Calculated properties

LaLuAl2O6 (P-3m1) by PBE0@PBE → calculated Eg^dir 6.117 eV
hexagonal CdS, uniaxially strained by +1.2% along [0001] by HSE06@PBE → calculated band gap 2.1 eV [lab value: unstrained CdS (hexagonal, P63mc): band gap 2.42 eV]
α-cristobalite SiO2, uniaxially strained by +1.2% along [100] by DFT (PBEsol) → frequency of the lowest Γ-point optical mode (negative values denote imaginary frequencies) 41.08 cm⁻¹, one-third of the trace of the high-frequency dielectric tensor 2.235, directionally averaged long-wavelength refractive index 1.495 [lab value: unstrained SiO2 (P43212): electronic permittivity 2.202 (along c); unstrained SiO2 (low-cristobalite, P41212): refractive index 1.487 (at 589 nm, 298 K, synthetic, mean index, white light, immersion)]
Ni3Al4 (C2/m), -0.8% uniaxial strain along [100] by DFT (PBEsol) → cell volume per atom 14 Å³/atom